## Pd<sub>2</sub>AuSn<sub>2</sub> in P3m1, trigonal
PET-MAD-S 1.6 (machine-learned potential) results
volume per atom: 19.6 Å³/atom

## cotunnite-type calcium hydride in Pnma, orthorhombic
GGA-PBE results
volume per atom: 11.9 Å³/atom
observed: volume 12.25 Å³/atom (150 K, diffraction)

## Mg3Sc, (111) film, about 8 Å thick, with Pt for the outermost Mg
GGA-PBEsol results
average nearest-neighbour interatomic distance: 2.735 Å
thickness excluding van der Waals radii: 4.976 Å
substituent–host NN distance in the slab: 2.638 Å

## YPaO<sub>4</sub> in I4<sub>1</sub>/amd, tetragonal, (110) face, 3.8 Å film
r²SCAN results
electron affinity: 2.17 eV

## Ga<sub>5</sub>AlAs<sub>6</sub> in P3m1, trigonal, neutral aluminum vacancy defect (VAl), 48-atom cell, from the pure elements
GGA-PBEsol results
formation enthalpy: 3.46 eV

## Ti<sub>2</sub>TaAl<sub>3</sub> in Pmmm, orthorhombic, (110) face, 4.6 Å film
RPBE results
density of states N(E) averaged over approximately E<sub>F</sub> ± 0.2 eV: 1.346 states/eV per atom

## Pt<sub>5</sub>Rh<sub>3</sub> in I4/mmm, tetragonal, neutral rhodium vacancy defect (VRh) (next to 10 Pt and 2 Rh), under -0.5% of biaxial strain in the (001) plane, 32-atom cell, Rh-rich
GGA-PBEsol results
formation enthalpy: 1.03 eV

## Al<sub>4</sub>In<sub>2</sub>P<sub>2</sub>As<sub>3</sub>Sb in Cm, monoclinic
r²SCAN results
ΔH<sub>f</sub>: -0.49 eV per atom

## fcc elemental silver
GGA-PBEsol results
theoretical band-gap energy: 0.00 eV
observed: band gap 0 eV (a metal, no gap)

## chalcopyrite silver indium diselenide in I-42d, tetragonal, (110) face, 4.4 Å film
GGA-PBE results
average nearest-neighbour interatomic distance: 2.558 Å
film thickness (nucleus to nucleus): 3.199 Å
minimum distance between any two atoms: 2.548 Å

## tetragonal molybdenum monoboride
GGA-PBEsol results
ΔH<sub>f</sub>: -0.57 eV per atom
observed: formation enthalpy -103.9 kJ/mol (powder, 298 K)

## Li<sub>2</sub>TaNbO<sub>6</sub> in R-3, rhombohedral
GGA-PBEsol results
ΔH<sub>f</sub>: -2.68 eV per atom

## Al<sub>2</sub>NP in R3m, rhombohedral
GGA-PBE results
lattice parameter a: 3.482 Å
lattice parameter c: 17.49 Å

## face-centered cubic gold
PBE+D3(BJ) results
density of states N(E) averaged over approximately E<sub>F</sub> ± 0.2 eV: 0.280 states/eV per atom
mean carrier speed at the Fermi energy: 13.57 10⁵ m/s

## Ca<sub>2</sub>Mg<sub>4</sub>As<sub>3</sub>N in Cm, monoclinic
GGA-PBE results
direction-averaged hole mass m<sub>h</sub> (harmonic mean): 0.311 m_e
G<sub>VRH</sub>: 30.38 GPa
modulus of elasticity (Hill average): 75.22 GPa
largest normal-mode wavenumber at the simulation cell's Brillouin-zone center: 406.4 cm^-1
energy relative to the composition-weighted average of CaMg<sub>2</sub>N<sub>2</sub> and CaMg<sub>2</sub>As<sub>2</sub> in their P-3m1 forms: 108.6 meV/atom
Voigt-Reuss-Hill Poisson ratio ν<sub>VRH</sub>: 0.238

## RuCoSi<sub>2</sub> in P4/mmm, tetragonal, germanium on the silicon site (GeSi), 1 in 16
GGA-PBEsol results
density of states N(E) averaged over approximately E<sub>F</sub> ± 0.4 eV: 0.476 states/eV per atom